{"formula": "SnSSe", "sg": "C2/c", "case": "sheet, 1 layer", "xc": "rVV10", "cleavage energy [J/m²]": 0.37}
{"formula": "Ga2Cu3Y", "sg": "No. 194", "case": "V_Cu (q = 0) center (12-fold site), calculated in a cell of 36 atoms", "xc": "GGA-PBEsol", "density of states within about 0.4 eV of the Fermi level [states/eV per atom]": 0.451}
{"formula": "Al4CuCo", "sg": "No. 156", "xc": "r²SCAN", "lattice constant a [Å]": 2.773, "lattice constant c [Å]": 12.42}
{"formula": "WPt2", "sg": "Immm", "case": "(010) surface, 3.9 Å film", "xc": "r²SCAN+SOC", "calculated band gap [eV]": 0.00}
{"formula": "Hf4SeS", "sg": "No. 187", "case": "O_i (q = 0) center, calculated in a cell of 24 atoms", "xc": "GGA-PBEsol", "density of states within about 0.4 eV of the Fermi level [states/eV per atom]": 0.443}
{"formula": "Ru3Sn7", "sg": "Im-3m", "xc": "HSE", "remark": "doubtful", "calculated widest gap near the Fermi level [eV]": 0.230, "experiment": "band gap = 0 eV (metallic, no gap)"}
{"formula": "IrNiSi", "sg": "F-43m", "case": "Sb substituting for Si, 1 in 8", "xc": "rev-vdW-DF2", "density of states within about 0.4 eV of the Fermi level [states/eV per atom]": 0.401}
{"formula": "Mg3GeSi4N8", "sg": "No. 5", "case": "V_Mg (q = 0) center (site 2 of 2), calculated in a cell of 32 atoms", "xc": "HSE", "mean outward shift of the defect site's first shell of neighbours [Å]": 0.057, "largest shift of a host atom [Å]": 0.880}
{"formula": "Zn2Hg2MgS5", "sg": "No. 160", "case": "Mg_Zn (q = 0) center (site 2 of 2), 30-atom host supercell, chemical potentials taken from the elemental phases", "xc": "HSE", "defect formation energy [eV]": -1.30}
{"formula": "Ba3NiN2O", "sg": "P4/mmm", "case": "neutral Ba vacancy (6-fold site), 28-atom cell, from the pure elements", "xc": "r²SCAN", "defect formation energy [eV]": 4.02}
{"formula": "V3Ti5C4", "sg": "No. 8", "case": "Vac_V (q = 0) center (site 2 of 3), calculated in a cell of 36 atoms", "xc": "GGA-PBEsol", "density of states within about 0.4 eV of the Fermi level [states/eV per atom]": 0.741}
{"formula": "GdKS2", "sg": "No. 166", "case": "(11-20) slab, t_film = 8.1 Å", "xc": "r²SCAN", "ionization potential [eV]": 4.75}
{"formula": "SrSi7P10", "sg": "P1", "case": "Ge substituting for P (site 3 of 10), 1 in 20", "xc": "r²SCAN", "net spin moment of the cell [μB]": 1, "largest spin moment on one atom [μB]": 0.246}
{"formula": "Al3AgAs2Te2", "sg": "No. 115", "case": "Se_Te center, 1 out of 8", "xc": "vdW-DF2", "remark": "doubtful: it includes the strain energy of another functional's geometry", "substitution energy [eV]": -0.62}
{"formula": "BaSr", "sg": "P-3m1", "case": "(10-10) surface, 3.7 Å film", "xc": "MS0", "calculated band gap [eV]": 0.00}
{"formula": "Zn3Cu2Sc2", "sg": "No. 12", "case": "(100) slab, t_film = 4.2 Å", "xc": "PET-OMat-S (machine-learned potential)", "surface energy [J/m²]": 1.23}
{"formula": "CuScY", "sg": "No. 107", "case": "(110) slab, t_film = 7.0 Å", "xc": "r²SCAN+D3(BJ)-ATM", "surface energy [J/m²]": 1.27}
{"formula": "Cu2SrO3", "sg": "No. 65", "xc": "r²SCAN", "lattice constant a [Å]": 3.927, "lattice constant b [Å]": 11.47, "lattice constant c [Å]": 3.513, "experiment": "a = 3.93 Å (290 K, powder X-ray diffraction, on the paper's own axes)"}
{"formula": "Sr5N2S2", "sg": "No. 12", "case": "(010) slab, t_film = 9.7 Å", "xc": "HISS", "calculated band gap [eV]": 1.78}
{"formula": "TiZr2Mg", "sg": "No. 123", "xc": "EAM (force field)", "bulk modulus [GPa]": 102}
{"formula": "GaNi3Mn", "case": "(110) thin film, thickness: approx. 8 Å, indexing: ordered cell, substitution: Pt for outermost Ni", "xc": "GGA-PBEsol", "remark": "doubtful: the cells may differ in a second way, such as a distortion that only some of them made, so their differences needn't come from the stated change", "density of states within about 0.2 eV of the Fermi level [states/eV per atom]": 0.735, "spin polarisation near the Fermi level [%]": -18.18, "largest spin moment on one atom [μB]": 3.762}
{"formula": "Au4Zn3In", "sg": "P4/mmm", "case": "neutral Zn vacancy (site 2 of 3), 32-atom cell, from the pure elements", "xc": "PET-OMat-S (machine-learned potential)", "defect formation energy [eV]": 0.40}
{"formula": "Ga6NiCo5", "sg": "No. 65", "case": "(010) slab, t_film = 12.0 Å", "xc": "GGA-PBEsol", "mean distance to the nearest neighbour [Å]": 2.424, "distance between the film's outermost nuclei [Å]": 10.46, "shortest distance between two atoms [Å]": 2.364}
{"formula": "Ti6Ga2N", "sg": "P4/mmm", "case": "neutral B interstitial, 36-atom cell, from the pure elements", "xc": "LDA", "remark": "doubtful: it includes the strain energy of another functional's geometry", "defect formation energy [eV]": 0.14}